Crystal	Space group	Case	Method	Remark	Result	measured
Pu₂Au₂In	P4/mbm	-	r²SCAN-L	not the ground state	net magnetization 2.16 μB/atom	-
Cd5Be3S7Te	Cm	-1% uniaxial strain along [010]	r2SCAN	-	hole effective mass m_h* harmonically averaged over directions 0.566 mₑ; E_strain 0.531 meV/atom; uniaxial normal stress (compression negative) -0.695 GPa	-
barium metaniobate	Pmma	(010) biaxial strain, ε = -0.8%	r2SCAN	-	computed E_g^dir 2.932 eV	unstrained BaNb2O6 (C2221): band gap 3.84 eV (powder, diffuse reflectance)
DyCu₂Si₂	I4/mmm	ε = +2% along [001], all other strain components zero	PBEsol+SOC	doubtful: the cells may be in different spin or electronic states, so their differences needn't come from the stated change	density of states N(E) averaged over approximately E_F ± 0.2 eV 1.540 states/eV per atom; maximum local spin moment 4.561 μ_B; magnitude of the largest atomic orbital magnetic moment 3.031 μ_B	unstrained DyCu2Si2 (I4/mmm): ordered moment 8.3 μB (for Dy)
double perovskite Ba2YSbO6	Fm-3m	-	DD-RSH-CAM	-	lowest photon energy hν with α ≥ 10 μm⁻¹ 7.999 eV; reflectivity R(λ = 589 nm) 8.902 %; real part of the complex refractive index at 589 nm 1.851; optical constant k at λ = 589 nm 0.000; real part of the complex refractive index at 193 nm 2.111; optical constant k at λ = 193 nm 0.000	-
KGeVCl₆	C2	AFM ↑↓↑↓	LDA+U	-	maximum local spin moment 1.994 μ_B	-
Zn₃InAlSe₆	R3	(0001) biaxial strain, ε = +1.5%	r²SCAN+D3(BJ)	-	average electron effective mass 0.17 mₑ	-
Ta3Ti3WIr5	Cmm2	at 10 GPa	r2SCAN	-	density of states N(E) averaged over approximately E_F ± 0.4 eV 0.580 states/eV per atom	-
AuCd4	I4/mmm	-	HSE12s	doubtful: it relaxed to a cell whose proportions differ from the given one's by over 8%	density of states N(E) averaged over approximately E_F ± 0.2 eV 0.292 states/eV per atom	-
Ba₂AgLiTe₂F₂	P4̄m2	-	HLE16	-	mean clamped-ion dielectric constant 4.355; isotropically averaged refractive index n(λ → ∞) 2.087	-
Zr₂V₂C₃N	R3̄m	-	SevenNet-l3i5 (machine-learned potential)	-	incompressibility 249 GPa	-
SrCuInS₃	Cmcm	-1.5% [001] uniaxial strain	r2SCAN	-	cell parameter a 3.895 Å; length of lattice vector b 12.81 Å; lattice constant c 9.963 Å; mass density 4.841 g/cc; average nearest-neighbor distance 2.497 Å; shortest Cu–X distance (X in the first shell) 2.324 Å	-
SrCaSnPbTe₄	P2/m	+2% [010] uniaxial strain	HSE06	-	d_max from Pb to its first coordination shell 3.302 Å; strain averaged over the two transverse directions -0.576 %	-
Y₃InS₆	Cmc2₁	-1.5% [100] uniaxial strain	HSE06	-	volume 23.3 Å3/atom	-
Y₅Ga₃N₈	C222	at the lattice parameters of Sc₅Ga₃N₈	TASK	-	lowest photon energy hν with α ≥ 10 μm⁻¹ 3.193 eV; reflectivity R(λ = 589 nm) 22.87 %; real part of the complex refractive index at 589 nm 2.820; optical constant k at λ = 589 nm 0.179; real part of the complex refractive index at 193 nm 2.550; optical constant k at λ = 193 nm 1.111	-
Rb₂Sb₂TeSe₃	P1	-	B3LYP	-	computed energy band gap 2.40 eV	-
manganese(III) sulfide	R3̄c	at 3 gigapascals	LDA	-	density of states N(E) averaged over approximately E_F ± 0.2 eV 0.677 states/eV per atom; maximum local spin moment 1.849 μ_B	-
MnCo₂Pt₅	Cmmm	-	SevenNet-0 (machine-learned potential)	-	volume 14.5 Å3/atom	-
cotunnite HfO2	Pnma	+1% uniaxial strain along [010]	HSE06	-	computed E_g^dir 5.054 eV; median optical transition energy 10.53 eV	unstrained HfO2 (monoclinic, P21/c): smallest direct gap 5.61 eV (powder, 300 K, diffuse reflectance)
Pd₂Ge	P6₃/mmc	-	AM05	-	volume 14.5 Å3/atom	-
GdSc₂ZnN	P4/mmm	-	TM	-	density of states N(E) averaged over approximately E_F ± 0.2 eV 0.742 states/eV per atom; spin polarisation in the vicinity of the Fermi level -29.64 %; maximum local spin moment 6.855 μ_B	-
LaY₃Hf₄O₁₄	R3̄m	-	HSE06+BSE	-	BSE refractive index at 589 nm 2.092	-
Pb2LaBiO6	C2/m	-	SOGGA	-	computed energy band gap 1.42 eV	-
Mo6C5	C2/m	-	PBEsol	-	incompressibility 221 GPa	-